tetragonal Be<sub>2</sub>MnF<sub>6</sub> (I4/mmm) was studied in r2SCAN+U (remark: the magnetic order is undecided), where its net magnetic moment μ equals 0.00 μ_B/atom.
Within r2SCAN+U, orthorhombic MnFe<sub>2</sub>Sn<sub>2</sub>O<sub>7</sub>(OH)<sub>3</sub> (Pmn2<sub>1</sub>) is found to have a ΔE<sub>f</sub> of -1.64 eV/atom.
monoclinic Bi<sub>2</sub>InGaO<sub>6</sub> (Pm) was studied in HSE06, where its theoretical bandgap energy equals 3.37 eV.
Within DD-r2SCANH, BeP2O6 (P6222) is found to have a theoretical bandgap energy of 12.38 eV.
Within r2SCAN, LiMnVS3 (R3c) is found to have a theoretical bandgap energy of 0.00 eV.
Within QSGW, α-BIBO (C2) is found to have a theoretical bandgap energy of 7.65 eV. In experiments on it, the band gap is 4.55 eV (single crystal).
Within r2SCAN, orthorhombic MgFeB<sub>4</sub> (Pbam) is found to have a V/N of 8.4 Å^3/atom.
Within HSEsol, orthorhombic TlCaBr<sub>3</sub> (thallium calcium bromide) (Pnma) is found to have a ΔE<sub>f</sub> of -1.70 eV/atom.
triclinic Hg<sub>2</sub>HfI<sub>5</sub>Cl (P1) was studied in vdW-DF3-opt2, where its V/N equals 38.4 Å^3/atom.
Within a learned potential, on a structure that the potential relaxed and DFT didn't, rhombohedral MnZrBr<sub>6</sub> (R-3) is found to have a MLIP-relaxed volume (no DFT relaxation) of 27.87 Å^3/atom, an energy of formation ΔE<sub>f</sub> from a machine-learned interatomic potential at the geometry optimized with that potential rather than DFT of -1.414 eV/atom and a ML-potential decomposition energy (negative if stable, structure relaxed by the potential and not by DFT) of 53 meV/atom.
Within HSEsol, tetragonal Cu<sub>2</sub>CdHfTe<sub>4</sub> (P-42m) is found to have a ΔE<sub>f</sub> of -0.38 eV/atom.
tetragonal HfHg (P4/nmm) was studied in r2SCAN, where its net magnetic moment μ equals 0.00 μ_B/atom.
triclinic C<sub>10</sub>H<sub>10</sub>O<sub>4</sub>S<sub>2</sub> (P-1) was studied in r2SCAN+D4, where its theoretical minimum direct band gap equals 1.95 eV.
Within HSE06, cubic Zn<sub>3</sub>N<sub>2</sub> (trizinc dinitride) (Ia-3) is found to have a theoretical minimum direct band gap of 0.90 eV, a D<sub>calc</sub> of 6.44 g/cm3 and an energy above the lowest-energy combination of other phases of 66 meV/atom. Experimentally, it has a density of 6.22 g/cm³ (cubic D5_3 type). Experimentally, Zn3N2 (Ia-3) has an optical gap of 1.52 eV (film, direct transition assumed, optical absorption).
Within r2SCAN+U, tetragonal BaHgCrF<sub>4</sub> (I-4m2) is found to have a D<sub>calc</sub> of 5.86 g/cm3.
Within r2SCAN, hexagonal LuCuGe (P6<sub>3</sub>mc) is found to have a V/N of 17.6 Å^3/atom.
orthorhombic V<sub>2</sub>CrBC<sub>2</sub> (Cmcm) was studied in PBE, where its theoretical bandgap energy equals 0.00 eV.
Within r2SCAN+rVV10, MgO2 (I4/mcm) is found to have a V/N of 8.5 Å^3/atom.
rhombohedral LiCoCl<sub>3</sub> (R3c) was studied in r2SCAN+U+rVV10, where its net magnetic moment μ equals 0.00 μ_B/atom.
tetragonal SrPtGe<sub>3</sub> (I4mm) was studied in r2SCAN, where its D<sub>calc</sub> equals 8.07 g/cm3, its energy above the lowest-energy combination of other phases equals -25 meV/atom, its cohesive energy of the solid equals 4.48 eV/atom and its DOS at the Fermi level equals 0.30 per eV per atom.
hexagonal TaCrGe (P-62m) (non-spin-polarized) was studied in r2SCAN, where its D<sub>calc</sub> equals 11.72 g/cm3, its cohesive energy of the solid equals 5.28 eV/atom and its DOS at the Fermi level equals 0.437 per eV per atom.
orthorhombic HfI<sub>2</sub> (Pmn2<sub>1</sub>) was studied in HSE06, where its ΔE<sub>f</sub> equals -0.85 eV/atom.
Within r2SCAN, C49 hafnium disilicide (Cmcm) is found to have a theoretical bandgap energy of 0.00 eV. When it is measured, the band gap is 0 eV (metallic, no gap).
Cu2Al (R3m) was studied in r2SCAN+D4, where its net magnetic moment μ equals 0.00 μ_B/atom.
YNi4Sn (P6/mmm) was studied in r2SCAN, where its theoretical bandgap energy equals 0.00 eV.
tetragonal Co<sub>5</sub>H (I4/m) was studied in PBE, where its V/N equals 9.4 Å^3/atom.
Within r2SCAN+rVV10, Mo5Te7Se3 (R3m) is found to have a V/N of 24.1 Å^3/atom.
VTcF7 (P4/m) was studied in r2SCAN+U, where its ΔE<sub>f</sub> equals -2.69 eV/atom.
Within r2SCAN, trigonal Ti<sub>6</sub>Bi<sub>2</sub>N (P-3m1) is found to have a theoretical bandgap energy of 0.00 eV.
double perovskite barium lutetium tantalate (species: SiO2, start: crystal) was studied in r2SCAN, where its energy given off on taking up solid SiO2 equals 0.35 eV per formula unit of SiO₂ and its first-step gravimetric SiO<sub>2</sub> capacity equals 14.5 %.
Within r2SCAN, rhombohedral Fe<sub>3</sub>Al<sub>2</sub> (R-3m) is found to have a net magnetic moment μ of 1.06 μ_B/atom.
rhombohedral VMnNi<sub>2</sub>Sb<sub>2</sub> (R3m) was studied in r2SCAN, where its D<sub>calc</sub> equals 7.63 g/cm3, its energy above the lowest-energy combination of other phases equals 0 meV/atom, its cohesive energy of the solid equals 4.04 eV/atom and its DOS at the Fermi level equals 0.63 per eV per atom.